cubic TaTi₃N₄ (Pm3̄m, No. 221) was studied in Ziman's formula (on r2SCAN's electron-phonon coupling, with PBEsol's spin-orbit correction), where its temperature coefficient of the phonon-limited resistivity at 300 K (r2SCAN, with any spin-orbit correction) equals 0.393 % per K. rhombohedral HgCaSe₂ (R3̄m, No. 166) was studied in HSE06 hybrid DFT, where its calculated band gap Eg equals 1.34 eV. Within r2SCAN+rVV10, Ca4Sb2S (I-42d) is found to have a shear modulus of 20 GPa and a Young's modulus (Y) of 53 GPa. Within PBEsol, for one domain at 0 K, rhombohedral Cs₃Na₃Be₃B₄O₁₂ (R3m, No. 160) is found to have a magnitude of d33 along [001] of 1.4 pC/N. Experiment gives GaLiO2 (Pna21) a thermal conductivity of 17 W/(m K) (single crystal, 295 K, 3-omega). Within Boltzmann equation in PET-MAD, on a structure that the potential relaxed and DFT didn't, tetragonal GaLiO₂ (I4̄2d, No. 122) (temperature: 300) is found to have an average lattice thermal conductivity at 300 K from the Boltzmann transport equation with a machine-learned potential of 21.11 W m-1 K-1, a highest principal lattice thermal conductivity at 300 K from the Peierls–Boltzmann equation with a machine-learned force field of 26.28 W m-1 K-1, a lattice thermal conductivity along the least conductive direction at 300 K (BTE, machine-learned potential) of 18.52 W m-1 K-1, a MLIP-based Boltzmann-transport lattice thermal conductivity anisotropy (highest/lowest direction) at 300 K of 1.42, an average lattice thermal conductivity without isotope scattering at 300 K from the Boltzmann transport equation with a machine-learned interatomic potential of 21.61 W m-1 K-1 and an average fractional linewidth Γ/ω at T = 300 K from the phonon BTE with an ML potential of 0.90 %. Within r2SCAN meta-GGA, tetragonal TiZnN₂ (I4̄2d, No. 122) is found to have a magnetic moment of 0.00 μ_B/atom. orthorhombic In₅Rb₉As₈ (Ccce, No. 68) was studied in r2SCAN+rVV10, where its mean atomic volume equals 33.5 Å3/atom. Within r2SCAN meta-GGA, orthorhombic GaCo₄Y (041) (Cmmm, No. 65) is found to have a work function Φ of 3.90 eV. Within isotropic Eliashberg theory in r2SCAN, hexagonal NbLiB₄ (P6/mmm, No. 191) (spin-orbit: if heavy) is found to have an isotropic Eliashberg Tc (r2SCAN, SOC-corrected where applicable) of 0.0 K. tetragonal BeHgTe₂ (I4̄2d, No. 122) was studied in HSE06 hybrid DFT, where its calculated Eg (direct) equals 1.83 eV. hexagonal CaPo (P6₃/mmc, No. 194) (temperature: 900, bands: hse06, carriers: electrons, doping: 19) was studied in perturbation theory (r2SCAN), where its ε∞ (AMSET input) equals 6.8. Within r2SCAN meta-GGA, monoclinic Pt₆AsS₁₁ (P2/m, No. 10) is found to have a ρ of 7.29 g cm⁻³, an energy relative to competing phases of 20 meV/atom and a cohesive energy of 4.30 eV atom⁻¹. Within r2SCAN meta-GGA, trigonal V₂HfSr₃O₉ (P3̄m1, No. 164) is found to have a formation energy of -3.22 eV atom⁻¹. Within r2SCAN+rVV10, rhombohedral SbAsTe₃ (R3m, No. 160) is found to have a magnetic moment of 0.00 μ_B/atom. tetragonal MnCdO₂ (I4̄2d, No. 122) was studied in r2SCAN+U, where its magnetic moment equals 0.00 μ_B/atom. cubic W₃Nb (310) (Pm3̄n, No. 223) was studied in r2SCAN meta-GGA, where its work function Φ equals 4.27 eV. Within Boltzmann equation in PET-MAD, on a structure that the potential relaxed and DFT didn't, hexagonal BaS (P6₃/mmc, No. 194) (temperature: 300) is found to have a MLIP-BTE fraction of phonon thermal conductivity arising from intermode tunneling at 300 K of 2.71 %, a relative contribution of four-phonon processes to the scattering of heat-carrying modes at 300 K, from the Boltzmann transport equation with a machine-learned potential of 6.0 %, a phonon mean free path at 50% cumulative lattice thermal conductivity at 300 K (BTE, machine-learning potential) of 19.9 nm, a lattice contribution to the a-axis thermal conductivity at 300 K (MLFF + BTE) of 3.24 W m-1 K-1, a lattice thermal conductivity κb at 300 K from BTE calculations with an ML potential of 3.24 W m-1 K-1 and a κL along c at 300 K (MLIP-BTE) of 4.41 W m-1 K-1. triclinic CuAg₃Si₂Te₆ (11̄1) (P1, No. 1) was studied in r2SCAN+rVV10, where its surface formation energy equals 0.42 J/m^2. Within derived from AMSET without the carriers' screening of phonons (r2SCAN's bands fitted to HSE06's, with spin-orbit coupling), and from the phonons' Boltzmann equation (r2SCAN), La3BiO7 (Cmcm) is found to have a maximum p-type thermoelectric figure of merit at 900 K (κL scaled from 300 K) of 0.090. cubic Ga₇Fe₁₆Sc₆ (Fm3̄m, No. 225) was studied in r2SCAN, Reuss's bound at 300 K, where its r2SCAN Reuss-averaged bulk modulus at 300 K equals 109.3 GPa. orthorhombic VSiF₈ (Pmna, No. 53) was studied in r2SCAN+U+rVV10, where its bulk modulus equals 31 GPa. zinc-blende ScN (F-43m) was studied in HSE06 hybrid DFT, where its magnetic moment equals 0.00 μ_B/atom. monoclinic SnPbGe₂Te₄ (Cm, No. 8) was studied in HSE06 hybrid DFT, where its calculated band gap Eg equals 0.84 eV. triclinic SrCaGeTa₄Si₇O₂₈ (P1, No. 1) was studied in r2SCAN meta-GGA, where its magnetic moment equals 0.00 μ_B/atom. PbSnS2 (R3m) was studied in r2SCAN meta-GGA, where its shear modulus equals 17 GPa and its Young's modulus (Y) equals 45 GPa. Within r2SCAN meta-GGA, tetragonal AlGaZnSiAs₄ (100) (I4̄, No. 82) is found to have a surface formation energy of 1.03 J/m^2. triclinic GaMn₂NiO₆ (P1, No. 1) was studied in r2SCANh (remark: the magnetic order is undecided), where its highest magnetic moment on any atom equals 3.30 μB, its magnetisation μ0M equals 0.61 T and its magnetic energy difference ΔE = E_other − EFM (lowest-energy other order) equals -25 meV per magnetic atom. In the lab, GaPt (P213) shows a formation enthalpy of -114.6 kJ/mol (298 K, direct synthesis calorimetry). hexagonal GaPt (P6/mmm, No. 191) was studied in r2SCAN meta-GGA, where its formation energy equals -0.60 eV atom⁻¹. Within r2SCAN+rVV10, cubic NbAg₃Se₄ (P4̄3m, No. 215) (temperature: 300) is found to have a r2SCAN BTE lattice thermal conductivity along c at 300 K of 1.61 W m-1 K-1. MgZnSc3SbS8 (Pmm2) was studied in G0W0 from r2SCAN, with spin-orbit coupling where it matters, averaged at 300 K, over all directions, where its average hole effective mass (G0W0) equals 0.95 m_e. Measurements on Sr2N (R-3m) find a density of 3.547 g/cm³ (X-ray). Within optB86b-vdW, rhombohedral Sr₂N (R3̄m, No. 166) is found to have a ρ of 3.64 g cm⁻³, an energy relative to competing phases of -88 meV/atom and a Fermi-level density of states of 0.33 per eV per atom. Zr3GaO (Cmcm) was studied in r2SCAN meta-GGA, where its magnetic moment equals 0.00 μ_B/atom.